DFT results

[MACE-MPA-0+D3(BJ) (machine-learned potential)] CuCrO2 (space group Cmcm), at 1.5 GPa (remark: doubtful): average volume per atom = 11.1 Å^3/atom; vs experiment: CuCrO2 (R-3m) at ambient pressure: volume = 10.91 Å³/atom (diffraction)